First-principles data

| Crystal | Space group | System | Method | Remark | Result | experiment |
|---|---|---|---|---|---|---|
| nickel metaphosphate | P3̄1m, trigonal | - | PBE+U | not the ground state | largest on-site spin moment 1.785 Bohr magnetons | - |
| ordered Sc₀.₇₅In₀.₂₅N(110) surface | P4/mmm, tetragonal | 11.4 Å thick | PBE | - | conduction band minimum below the vacuum level 3.02 eV | - |
| Na₄MoWO₈ | F4̄3m, cubic | - | optB88-vdW | - | E_f -2.42 eV per atom | - |
| ScIn₂AlN₄ | Cmmm, orthorhombic | neutral V(N) (next to 1 Al, 4 In and 1 Sc), simulation box of 32 atoms | PBEsol | - | mean outward NN displacement Δr around the defect -0.007 Å; maximum host-atom displacement 0.211 Å | - |
| CoNi3B2 | Fmm2 | (110) surface, 5.4 Å film | WC | doubtful | workfunction 4.67 eV | - |
| β-molybdenum digermanide(001) surface | I4/mmm, tetragonal | 12.3 Å thick | PBEsol | - | density of states within about 0.2 eV of the Fermi energy 0.644 states/eV per atom | - |
| δ-tungsten carbide | - | neutral Nᵢ, (0001) biaxial strain ε = -1.5%, 36-atom cell, relative to the pure elements | PET-OMAD-S (machine-learned potential) | - | E_f 4.41 eV | - |
| In6Al5GaP10As2 | P1 | - | PET-OMAD-S (machine-learned potential) | - | K0 70 GPa | - |
| ordered RuGe₀.₅Si₀.₅ | P2₁, monoclinic | - | PET-OMat-S (machine-learned potential) | - | V/N 14.0 Å3/atom | - |
| cubic SrF2 | Fm-3m | (111) surface, 16.9 Å film | rSCAN | doubtful: it includes the strain energy of another functional's geometry | specific surface energy 0.45 J/m2 | surface energy 0.356 J/m² (single crystal, (111) face, cleavage) |
| MgMnGe | P4/nmm | - | PBE | - | density of states within about 0.2 eV of the Fermi energy 0.529 states/eV per atom; spin polarisation in the vicinity of the Fermi level -27.02 %; largest on-site spin moment 2.083 Bohr magnetons | ordered moment 2.9 μB (powder, for Mn, 2 K, neutron diffraction) |
| ZrPtSiGe | Pmm2, orthorhombic | - | WC | - | density of states within about 0.4 eV of the Fermi energy 0.494 states/eV per atom | - |
| h-tungsten trioxide | P6/mmm, hexagonal | - | PBE0 | - | calculated widest band gap in the vicinity of the Fermi level 2.458 eV; calculated occupied-unoccupied gap 2.458 eV | WO3 (hexagonal, P6/mmm): optical gap 3.17 eV (nanostructure, hydrothermal nanosheet film grown with 20% ethanol, UV-Vis Tauc plot) |
| MoAl₂ | Cmmm, orthorhombic | - | SevenNet-l3i5 (machine-learned potential) | - | softest optical mode frequency at q = 0 (negative if unstable) 107.8 1/cm | - |
| GeSi₅(100) surface | Imm2, orthorhombic | hydrogen-terminated film, 5.8 Å thick | SCAN | doubtful: it includes the strain energy of another functional's geometry | surface energy γ relative to the bulk crystal and gas-phase H₂ 0.155 J/m2 | - |
| ordered Ga₀.₇₅Al₀.₂₅As | I4̄2m, tetragonal | neutral As(Al), simulation box of 40 atoms | r2SCAN | - | calculated widest band gap in the vicinity of the Fermi level 0.613 eV; calculated occupied-unoccupied gap 0.431 eV | Ga0.75Al0.25As (alloy, F-43m): band gap 1.81 eV (film, 300 K, direct, reflectivity) |
| Hf₂TiSe₆ | P3̄m1, trigonal | neutral V(Se) (site 2 of 3), simulation box of 36 atoms | PBE+D3(BJ) | doubtful | density of states within about 0.4 eV of the Fermi energy 0.308 states/eV per atom | - |
| ScInN2 | R-3m | (11-20) surface, 6.5 Å film | PBEsol | - | mean distance to the closest neighbouring atom 2.114 Å; slab thickness d between the centres of the outermost atoms 4.738 Å; shortest nearest-neighbor distance 2.059 Å | - |
| Pd₃B(001) surface | Pnma, orthorhombic | 7.2 Å thick | PBE | - | density of states within about 0.2 eV of the Fermi energy 0.324 states/eV per atom | - |
| Ag₅Pb₂O₆ | P3̄1m, trigonal | - | rev-vdW-DF2 | - | density of states within about 0.4 eV of the Fermi energy 0.109 states/eV per atom | - |
| ZrSnS₄ | P2/m, monoclinic | 2D slab, 2-layer-thick film | r2SCAN+rVV10 | - | ionisation energy 6.89 eV | - |
| Co₅Pt₄Pd | P4/mmm, tetragonal | - | PBEsol | - | density of states within about 0.4 eV of the Fermi energy 1.190 states/eV per atom; spin polarisation in the vicinity of the Fermi level -58.66 %; largest on-site spin moment 1.850 Bohr magnetons | - |
| r-boron nitride | - | - | LDA | - | electron effective mass 0.49 m₀ | - |
| RuIr(112̄0) surface | P6̄m2, hexagonal | 6.8 Å thick | PBEsol | - | density of states within about 0.2 eV of the Fermi energy 1.399 states/eV per atom | - |
| VTaC₂ | P4/mmm, tetragonal | - | PBEsol | - | C13 117.8 GPa; C33 749.8 GPa; C44 184.8 GPa | - |
| Li₆ZnCl₈ | Fm3̄m, cubic | neutral Clᵢ, simulation box of 30 atoms | PBE | - | calculated occupied-unoccupied gap 0.517 eV | - |
| Ti₂NbN₃(110) surface | I4/mmm, tetragonal | 4.3 Å thick | PBEsol | - | specific surface energy 1.45 J/m2 | - |
| ordered In₀.₅Ga₀.₅O | R3m, rhombohedral | 2D slab, 2-layer-thick film | PBE+D3(BJ) | - | mean distance to the closest neighbouring atom 2.045 Å; thickness d from the bottommost to the topmost atom 10.82 Å; mean interlayer d-spacing 6.594 Å | - |
| Mo3SeS2Te3 | - | sheet | PBEsol | doubtful | electron effective mass 0.66 m₀ | - |
| monoclinic arsenic triselenide | P2₁/c, monoclinic | 2D slab, 3-layer-thick film | r2SCAN+D3(BJ) | - | ionisation energy 5.56 eV | - |
| ordered Hf₀.₅Ti₀.₅Ge | Amm2, orthorhombic | - | PBEsol | - | E_f -0.53 eV per atom | - |
| h-ScN | P63/mmc | Sb substituting for N, 1 in 16 | PBE | - | substitution energy E_sub 7.31 eV | - |